| Formula | Symmetry | Method | Result | observed |
|---|---|---|---|---|
| TlAsO₂ | Pbcm | HSE06 | calculated smallest direct band-gap energy Eg,dir 3.22 eV | - |
| Zn₄B₆O₁₂Se | I4̄3m | HSE06 | calculated smallest direct band-gap energy Eg,dir 6.25 eV; calculated energy gap including spin-orbit interaction 6.19 eV | band gap 4.42 eV (optical) |
| Sn3F8 | P21/c | HSE06 | calculated smallest direct band-gap energy Eg,dir 4.65 eV; calculated energy gap including spin-orbit interaction 4.49 eV | - |
| stannite Ag₂CdGeSe₄ | - | HSE06 | calculated smallest direct band-gap energy Eg,dir 0.85 eV | - |